Simulation summary

orthorhombic FeSe2 / revPBE+D3 / bulk modulus B_0: 135 GPa [experiment: bulk modulus = 121.6 GPa (marcasite-type orthorhombic, single crystal, 300 K, single-crystal X-ray microdiffraction in diamond anvil cell)]
monoclinic K3YF6 / r²SCANh (remark: the highest polar mode's) / TO phonon wavenumber at the Brillouin zone centre: 417 cm-1
zincblende BeS, r2SCAN-optimized structure / QSGW / calculated VBM–CBM gap: 5.40 eV [experiment: band gap = 5.5 eV]
scheelite SrWO4 / optB88-vdW (remark: without LO-TO splitting) / highest Γ-point phonon frequency: 904 cm-1 [experiment: highest zone-centre phonon = 921 cm⁻¹ (room-temperature Raman scattering)]
LuRh2 Laves phase / PBE0 / a: 7.410 Å [experiment: a = 7.412 Å (C15 Cu2Mg type)]
C40 TaSi2 (P6422) / r²SCAN+D3 / heat of formation: -0.52 eV atom⁻¹ [experiment: formation enthalpy = -28.5 kcal/mol (hexagonal, 298 K)]
MoF5 (C2/m) / DFT (PBEsol) (remark: it relaxed far from the starting structure) / cell volume per atom: 19.1 Å^3/atom [experiment: volume = 14.65 Å³/atom (diffraction)]
CaCu5-type LaNi5 / r2SCAN meta-GGA / a: 4.960 Å / lattice parameter c: 3.938 Å [experiment: a = 5.014 Å]
Ba3MgTa2O9 (P-3m1) / HSE06 hybrid DFT / electronic dielectric constant: 4.06
ferroelectric LiTaO3 / BLYP / heat of formation: -2.88 eV atom⁻¹ [experiment: formation enthalpy = -1419.2 kJ/mol (hexagonal, 298 K)]
hexagonal BaV6O11 (#194) / r2SCAN meta-GGA / c33: 290 GPa / c44: 96.9 GPa / c66: 89.5 GPa
CuInTe2 (I-42d) / DFT-LDA / cell volume per atom: 28.6 Å^3/atom [experiment: volume = 29.33 Å³/atom (diffraction)]
diamond cubic Si (#227) / rev-vdW-DF2 / bulk modulus B_0: 90 GPa [experiment: bulk modulus = 98.8 GPa (isothermal)]
orthorhombic Ba5In4Te4S7 (#44) / revTPSS / a: 4.404 Å / unit-cell parameter b: 39.161 Å / lattice parameter c: 7.385 Å [experiment: a = 4.376, b = 39.11, c = 7.345 Å (293 K, diffraction, on the paper's own axes)]
Cr (Im-3m) / PBE+D3 / longitudinal acoustic velocity (v_L): 7.29 km s⁻¹ / v_T: 4.26 km s⁻¹ / Θ_D: 619 K [experiment: longitudinal speed of sound = 6608 m/s (293 K), transverse speed of sound = 4.01 km/s, Debye temperature = 630 K (low-temperature value)]
orthorhombic BaMnF4 (#36) / r²SCAN+D3 / isotropic shear modulus: 23.4 GPa / tensile modulus (isotropic): 61.9 GPa / effective isotropic Poisson ratio: 0.323 / c11: 145 GPa / c12: 42.1 GPa / c13: 60.6 GPa
Bi2ZnB2O7 (Pba2) / HSE06 hybrid DFT / heat of formation: -1.82 eV atom⁻¹
orthorhombic perovskite SmFeO3 / HSE06+D3 (remark: 4f moments left out) / spin contribution to the Fe magnetic moment: 3.96 μB [experiment: ordered moment = 3.692 μB (single crystal, for Fe, single-crystal neutron diffraction at 300 K)]
Bi2Mo2O9 (P21/c) / HSE06 hybrid DFT / electronic dielectric constant: 4.48
KPb2Cl5 (P21/c) / DFT (PBEsol) (remark: it relaxed far from the starting structure) / unit-cell parameter b: 7.856 Å / lattice parameter c: 12.454 Å
L12 ScRh3 / SCAN / net spin moment: 0.00 Bohr magnetons per atom
rhombohedral VCl3 (#148) / r²SCANh / a: 6.117 Å / lattice parameter c: 18.173 Å [experiment: a = 6.045, c = 17.45 Å (hexagonal, 298 K)]
ZnAl2O4 spinel (#227) / HSE06+D3 / electronic dielectric constant: 3.12
tetragonal CuFeS2 (#122) / optB88-vdW (remark: without LO-TO splitting) / highest Γ-point phonon frequency: 362 cm-1
CsCl-type TmZn / r2SCAN meta-GGA / cell volume per atom: 21.2 Å^3/atom [experiment: volume = 21.70 Å³/atom (diffraction)]
α-WCl6 / PBE0 / calculated VBM–CBM gap: 3.70 eV
calcite-type GaBO3 / AM05 / cell volume per atom: 8.7 Å^3/atom [experiment: volume = 8.53 Å³/atom (100 K, diffraction)]
orthorhombic RbSb (#19), based on the r²SCAN-rVV10 crystal structure / mTASK / calculated VBM–CBM gap: 1.69 eV [experiment: band gap = 0.88 eV]
schafarzikite (FeSb2O4) / r²SCAN0 (remark: in its own antiferromagnetic order) / net spin moment: 0.00 Bohr magnetons per atom
B20 RuGe (P213) / r2SCAN meta-GGA / atomisation energy per atom: 5.34 eV atom⁻¹
1T-CrTe2 / optB86b-vdW / heat of formation: -0.17 eV atom⁻¹
CsCl-type CsBr (#221) / vdW-DF-cx / c33: 31.2 GPa / c44: 9.9 GPa / c66: 9.9 GPa [experiment: C44 = 7.5 GPa (CsCl type, single crystal, 298 K)]